Computed values

[r²SCAN+U] MnUO4 [Imma]: volume = 13.0 Å³ per atom; vs measured: volume = 13.06 Å³/atom (diffraction)
[DFT (r2SCAN)] Bi₂Cr₂Ca [I4/mmm, no. 139]: volume = 26.1 Å³ per atom
[DFT (r2SCAN)] MgNb2B2 [P4/mbm]: volume = 12.5 Å³ per atom
[r²SCAN+rVV10] Ga₂PdSe₄ [Fd3̄m, no. 227]: volume = 21.6 Å³ per atom
[DFT (r2SCAN)] Al₂GaCuO₅ [Pnma, no. 62]: volume = 10.1 Å³ per atom
[DFT (r2SCAN)] GaRh₃NiFe₅ [Amm2, no. 38]: volume = 12.8 Å³ per atom
[r²SCAN+U] LaCo2F7 [P212121]: volume = 13.4 Å³ per atom
[r²SCAN+rVV10] RhLaS₃ [Pnma, no. 62]: volume = 19.3 Å³ per atom
[DFT (r2SCAN)] CrTiSi₂ [Immm, no. 71]: volume = 13.5 Å³ per atom
[r²SCAN+rVV10] titanium phosphide (TiP) [Fm3̄m, no. 225]: volume = 15.4 Å³ per atom
[r²SCAN+rVV10] WIrAu₂Se₆ [P2₁/m, no. 11], NSP calculation: volume = 23.3 Å³ per atom
[DFT (r2SCAN)] ZrScYO₅ [P1̄, no. 2]: volume = 12.8 Å³ per atom
[r²SCAN+U] Li10Fe6V(PO4)8 [P1]: volume = 10.3 Å³ per atom
[DFT (r2SCAN)] AgMo₆C [Cm, no. 8]: volume = 14.7 Å³ per atom
[DFT (r2SCAN)] Ni₆Zn₂Li₈O₁₅ [I4/mmm, no. 139]: volume = 8.3 Å³ per atom
[DFT (r2SCAN)] BiLi₂IO₅ [P1, no. 1]: volume = 13.4 Å³ per atom
[r²SCAN+rVV10] BSF [P2₁, no. 4], NSP calculation: volume = 17.6 Å³ per atom
[r²SCAN+rVV10] MoCoNiS₄ [P3m1, no. 156]: volume = 15.7 Å³ per atom
[r²SCAN+U] CoLaSr₂O₅ [Fmmm, no. 69]: volume = 14.7 Å³ per atom
[DFT (r2SCAN)] Al₂Co₂Si [P4̄c2, no. 116]: volume = 12.4 Å³ per atom
[r²SCAN+rVV10] vanadium(V) oxide (V₂O₅) [Fdd2, no. 43]: volume = 16.0 Å³ per atom; vs measured: V2O5 (Pmmn): volume = 12.80 Å³/atom (292 K, diffraction)
[r²SCAN+rVV10] Sn₃CuAs₅ [Cm, no. 8]: volume = 24.8 Å³ per atom
[DFT (r2SCAN)] Ti₂SiO₆ [P4₂/mcm, no. 132]: volume = 14.4 Å³ per atom
[r²SCAN+rVV10] ordered Cd₀.₅Zn₀.₅GeAs₂ [I4̄2m, no. 121]: volume = 23.6 Å³ per atom